{"formula": "tetragonal Fe5CoPtNi", "sg": "P4/mmm, No. 123", "case": "uniaxial strain ∥ [010]: +1.6%", "xc": "PBEsol", "net moment [μB per atom]": 1.9}
{"formula": "Ru2Co2PdNi3", "sg": "Pmm2", "case": "on the lattice of Fe2Co2PdNi3", "xc": "PBEsol", "remark": "doubtful", "net moment [μB per atom]": 0.5}
{"formula": "trigonal Cr2MnAs3", "sg": "P-3m1, No. 164", "xc": "PBE", "net moment [μB per atom]": 1.2}
{"formula": "WVO4", "sg": "Cmmm", "xc": "PBEsol", "remark": "not the ground state", "net moment [μB per atom]": 0.3}
{"formula": "orthorhombic LiMnRhO4", "sg": "Imma, No. 74", "xc": "PBEsol", "net moment [μB per atom]": 0.4}
{"formula": "orthorhombic MnFe2Pd3Ni6", "sg": "Pmm2, No. 25", "xc": "r2SCAN", "net moment [μB per atom]": 1.3}
{"formula": "NiAs-type chromium antimonide", "case": "ferromagnetic", "xc": "LDA", "net moment [μB per atom]": 1.3}
{"formula": "MnGaAlS4", "case": "sheet", "xc": "PBE", "net moment [μB per atom]": 0.6}
{"formula": "Eu2Ir3Ga9", "sg": "Cmcm", "xc": "PBE+U", "net moment [μB per atom]": 0.0}
{"formula": "monoclinic SnReSe4", "sg": "P2/m, No. 10", "xc": "revTPSS", "net moment [μB per atom]": 0.2}
{"formula": "rhombohedral CaCeRu2O6", "sg": "R32, No. 155", "case": "at 2 GPa", "xc": "SCAN", "net moment [μB per atom]": 0.2}
{"formula": "trigonal Cr2Nb2C3Si", "sg": "P3m1, No. 156", "case": "(0001) in-plane biaxial strain of +0.5%", "xc": "LDA", "net moment [μB per atom]": 0.1}
{"formula": "orthorhombic AgFeF4", "sg": "Cmmm, No. 65", "case": "uniaxial ε_[100] = -1.5%, ε⊥ = 0", "xc": "PBEsol", "net moment [μB per atom]": 0.0}
{"formula": "trigonal FeCoNi", "sg": "P3m1, No. 156", "case": "shear strain of +2.4% between the [0001] and [1-100] directions", "xc": "r2SCAN", "net moment [μB per atom]": 1.8, "measured": "unstrained Fe0.333Co0.333Ni0.333 (alloy, Fm-3m): saturation moment per atom 1.702 μB (5 K, SQUID magnetometry)"}
{"formula": "LaNdH6", "sg": "R-3m", "case": "-0.75% biaxial strain in the (0001) plane", "xc": "LDA", "net moment [μB per atom]": 0.4}
{"formula": "tetragonal Co2PtNi5", "sg": "P4/mmm, No. 123", "xc": "PBE", "net moment [μB per atom]": 0.9}
{"formula": "tetragonal La2Mn3AuSi4", "sg": "P-4m2, No. 115", "xc": "PBEsol", "net moment [μB per atom]": 0.6}
{"formula": "bcc Fe", "sg": "Im-3m", "xc": "PBEsol", "net moment [μB per atom]": 2.1, "measured": "saturation moment per atom 2.2 μB (bcc)"}
{"formula": "rhombohedral MnNiSe2", "sg": "R3m, No. 160", "case": "using the MnNiTe2 cell parameters", "xc": "LDA", "net moment [μB per atom]": 0.8}
{"formula": "tetragonal WCo3PtPd3", "sg": "P-4m2, No. 115", "xc": "PBEsol", "net moment [μB per atom]": 0.4}
{"formula": "orthorhombic Fe4Co", "sg": "Fmmm, No. 69", "xc": "RPBE", "net moment [μB per atom]": 2.3}
{"formula": "orthorhombic RuIrCo", "sg": "Imm2, No. 44", "xc": "r2SCAN", "net moment [μB per atom]": 0.5}
{"formula": "VMoS2Se2", "sg": "P3m1", "xc": "LDA", "net moment [μB per atom]": 0.1}
{"formula": "KCoAsO4", "sg": "R-3", "xc": "PBE+U", "net moment [μB per atom]": 0.4, "measured": "saturation moment per atom 0.3143 μB (powder, in a saturating field, 2 K, SQUID magnetisation)"}